Calculated properties

With r2SCAN+U, we obtain for Mg$_3$FeAl$_8$Si$_{10}$O$_{36}$ [No. 5] a cell volume per atom of 13.5 Å3/atom.

Calculations on tau-zirconium hydrogen phosphate with DFT (r2SCAN) yield a crystallographic density D$_x$ of 2.71 g/cc. Experimentally, Zr(HPO4)2 (α) has a density of 2.62 g/cm³.

With DFT (r2SCAN), we obtain for CuMgScSe$_3$ [No. 11] a size of the Mg NMR quadrupolar coupling C$_Q$ of 3.04 MHz, a Mg NQR frequency ν$_{NQR}$ (highest line) of 0.832 MHz, an electric field gradient (EFG) V$_{zz}$ at scandium nuclei of 0.67 ×10²¹ V/m², a (V$_{xx}$ − V$_{yy}$)/V$_{zz}$ at the Sc site of 0.10, a size of the Sc NMR quadrupolar coupling C$_Q$ of 3.59 MHz and a Sc NQR frequency ν$_{NQR}$ (highest line) of 0.768 MHz.

Calculations on Ti$_2$GaSi$_3$ [No. 38] with DFT (r2SCAN) yield an E$_{form}$ of -0.53 eV per atom.

Calculations on VIBr [P21/m] with hybrid DFT (HSE06) yield a calculated bandgap of 3.85 eV.

With DFT (r2SCAN), we obtain for LaYCo$_2$Ga$_2$ [No. 164] a calculated bandgap of 0.00 eV.

Calculations on the 121Sb Mössbauer spectrum of HfZrSbP [No. 164] with DFT (r2SCAN) yield a Sb isomer shift relative to InSb of 1.45 mm/s, a quadrupole coupling eQV_zz at the Sb site of 1.82 mm/s, an electric field gradient (EFG) V$_{zz}$ at antimony nuclei of -4.16 ×10²¹ V/m² and a (V$_{xx}$ − V$_{yy}$)/V$_{zz}$ at the Sb site of 0.00.

Calculations on Hf$_2$IrAl$_8$ [No. 123] with DFT (r2SCAN) (remark: metallic, and in good metals electrons carry most of the heat) yield a B/G ratio of 1.64, a longitudinal speed of sound of 5.69 km/s, a transverse acoustic velocity of 3.30 km/s, an average elastic wave velocity v$_m$ of 3.66 km/s, a Debye temperature T$_D$ of 425 K and a lower limit of lattice thermal conductivity of 1.0 W/m-K.

Calculations on Ti$_3$Fe$_4$Zn [No. 123] with DFT (r2SCAN) yield an average Bader volume of Ti of 10.3 Å³, an average Bader volume of Fe of 15.9 Å³ and an average Bader volume of Zn of 13.3 Å³.

With DFT (r2SCAN), we obtain for La$_2$Ag$_2$Sn [No. 71] an ε$_2$^inter(3 eV) of 9.5 and an ε$_2$^inter(5 eV) of 6.3.

With DFT (r2SCAN), we obtain for HfTiFe2 [Fm-3m] an ε$_2$^inter(0.5 eV) of 25, an ε$_2$^inter(0.75 eV) of 23, an ε$_2$^inter(1 eV) of 20, an ε$_2$^inter(1.25 eV) of 19, an ε$_2$^inter(1.5 eV) of 22 and an ε$_2$^inter(2 eV) of 32.

Calculations on ScMnC$_2$ [No. 194] with DFT (r2SCAN) yield a slope of ln(magnetic moment) vs. ln(volume) of 1.13 and an inverse volume compressibility of 174 GPa.

Calculations on Ti5VMn4 [P4/mmm] with DFT (r2SCAN) yield an ε$_2$^inter(3 eV) of 19 and an ε$_2$^inter(5 eV) of 8.6.

Calculations on CaAgAl$_3$ [No. 63] with DFT (r2SCAN) yield a resistivity–mean free path product along the worst axis of 17.1 ×10⁻¹⁶ Ω m².

With DFT (r2SCAN), we obtain for MgTeO3 [Pnma] a pressure derivative of the band gap of -38.6 meV/GPa, a calculated band-gap deformation potential dE_g/d ln V of 2.08 eV, a calculated direct-gap volume deformation potential a$_V$ of 1.87 eV and an inverse volume compressibility of 53.8 GPa.

With r2SCAN+rVV10, we obtain for Ba$_3$Pd$_4$Bi$_2$ [No. 12] an average interband contribution to Im(ε) in the 800–2500 nm range of 17.

With r2SCAN+rVV10, we obtain for molybdenum oxytetrafluoride [No. 14] an E$_{form}$ of -2.63 eV per atom. Experiment gives it a formation enthalpy of -1380 kJ/mol (alkaline hydrolysis calorimetry).

With r2SCAN+rVV10, we obtain for Y$_2$PbAt$_2$ [No. 166] a m$_e$* in the ab plane of 0.27 m_0.

Calculations on CaZrGe$_2$O$_7$ [No. 5] with r2SCAN shifted to the HSE06 gap yield a threshold energy for direct absorption of 1 per micrometer of 6.08 eV, a calculated absorption onset energy minus bandgap of 0.07 eV, a threshold energy for direct absorption of 10 per micrometer of 6.77 eV, a direct contribution to the absorption coefficient at 589 nm of 0.00 per μm and an ideal PCE at 0.5 μm absorber thickness (direct transitions only) of 0.0 %.

Calculations on Ti$_4$InGa$_5$ [No. 83] with DFT (r2SCAN) yield an electron occupation of the 4s subshell per gallium atom of 1.1, an occupied Ga 4s band center relative to the Fermi level of -6.63 eV, an electron occupation of the 4p subshell per gallium atom of 2.3 and an occupied Ga 4p band center relative to the Fermi level of -3.49 eV.

Calculations on YHSe [No. 187] with DFT (r2SCAN) yield a m$_e$* in the ab plane of 0.22 m_0 and an electron effective mass along the c axis of 0.58 m_0.

Calculations on NbNiZn$_2$ [No. 123] with DFT (r2SCAN) yield an E$_{form}$ of -0.15 eV per atom.

With DFT (r2SCAN), we obtain for Tb$_2$CoGa$_8$ [No. 123] an ε$_2$^inter(0.5 eV) of 40, an ε$_2$^inter(0.75 eV) of 33, an ε$_2$^inter(1 eV) of 41, an ε$_2$^inter(1.25 eV) of 37, an ε$_2$^inter(1.5 eV) of 34 and an ε$_2$^inter(2 eV) of 31.

Calculations on Li2BaGeTe3S [Cm] with r2SCAN+rVV10 yield a formation energy relative to the convex hull of 38 meV per atom, an energy of cohesion of 3.62 eV per atom, a crystallographic density D$_x$ of 4.51 g/cc and a spin-orbit-corrected formation energy per atom of -1.103 eV per atom.

Calculations on YZr$_5$N$_6$ [No. 12] with DFT (r2SCAN) yield an average Bader volume of Y of 12.1 Å³, an average Bader volume of Zr of 11.7 Å³ and an average Bader volume of N of 13.1 Å³.

With r2SCAN+rVV10, we obtain for Na$_2$BaCaCl$_6$ [No. 146] a distance between the nearest sodium and chlorine atoms of 2.70 Å, a distance between the nearest calcium and chlorine atoms of 2.74 Å and a distance between the nearest barium and chlorine atoms of 3.01 Å.

With DFT (r2SCAN), we obtain for dolomite-type CaSn(BO$_3$)$_2$ a density-of-states mass of conduction electrons of 0.73 m_0, an effective density of states in the conduction band at 300 K of 1.6e+19 per cm³, a CB1–CB2 separation of 2.68 eV, a hole effective mass m$_h$* of 3.3 m_0, a density of states effective mass of holes of 9.8 m_0 and an effective density of states for holes at T = 300 K of 7.7e+20 per cm³.

Calculations on V$_2$Ru$_5$As [No. 55] with DFT (r2SCAN) yield a G-modulus of 121 GPa, a Young's modulus (Y) of 316 GPa, a Poisson's coefficient ν of 0.31, a crystallographic density D$_x$ of 10.5 g/cc, an inverse volume compressibility of 274 GPa and a universal anisotropy factor A$_U$ of 1.3.

Calculations on Y$_5$Ga$_2$Bi$_2$ [No. 64] with r2SCAN+rVV10 yield an elastic tensor component C$_{44}$ of 34.5 GPa, an elastic tensor component C$_{55}$ of 44.4 GPa and an elastic tensor component C$_{66}$ of 17.2 GPa.

Calculations on Sr$_3$Rh$_7$Si$_2$ [No. 166] with DFT (r2SCAN) yield an average partial charge on strontium by Bader partitioning of 1.32 e, an average partial charge on rhodium by Bader partitioning of -0.84 e and an average partial charge on silicon by Bader partitioning of 0.95 e.

Calculations on Pt2Cu2Zn7 [Imm2] with DFT (r2SCAN) yield a resistivity–mean free path product along the worst axis of 16.2 ×10⁻¹⁶ Ω m².

Calculations on IrPd$_5$ [No. 187] with DFT (r2SCAN) yield a CIE 1976 lightness of 85, an a* coordinate in CIELAB color space of 2, a CIELAB b* of 1 and a colour coordinate C* (CIELAB) of 2.